Ga2SeTe2 [Imm2, no. 44], +0.75% uniaxial strain along [100] by HSE → volume 30.5 Å³/atom
Cu3TaS3Te [R3m, no. 160] by MACE-MPA-0 (machine-learned potential) → formation energy -0.54 eV/atom
CaTiPb2O6 [F-43m, no. 216] by r²SCAN → mean electron effective mass 0.37 m_e
AlB2-type niobium diboride by DFT-LDA → formation energy -0.80 eV/atom; vs experiment: formation enthalpy -198 kJ/mol (298 K, calorimetry)
RaCd2P2 [P-3m1, no. 164] by PET-MAD-S 1.6 (machine-learned potential) → bulk modulus 50 GPa
MnFeZn4 [Immm, no. 71], +2.25% shear strain between [100] and [001] by HISS → net magnetic moment 1.08 μB/atom
beta-NaFeO2-type zinc germanium dinitride by r²SCAN → mean electron effective mass 0.19 m_e
C15 LaNi2 by GGA-PBEsol → lowest optical phonon at the zone centre (negative if imaginary) 104.1 cm⁻¹
MgAu2Ga [Fm-3m, no. 225], on the lattice of MgAu2Al by revTPSS → density of states within about 0.2 eV of the Fermi level 0.274 states/eV per atom
Pd3Au2Ga2 [C2/m, no. 12] by PET-OMAD-S (machine-learned potential) → bulk modulus 142 GPa
Sb2AsS2 [C2/m], +4.5% biaxial strain in the (100) plane by HSE06+D3 → calculated smallest direct gap 0.864 eV, energy relative to the unstrained cell 22.07 meV/atom, mean in-plane stress, positive in tension 3.111 GPa
corundum-type divanadium trioxide, +1% uniaxial strain along [11-20] by GGA-PBEsol (remark: doubtful) → volume 9.4 Å³/atom; vs experiment: unstrained V2O3 (R-3c): volume 9.88 Å³/atom (diffraction)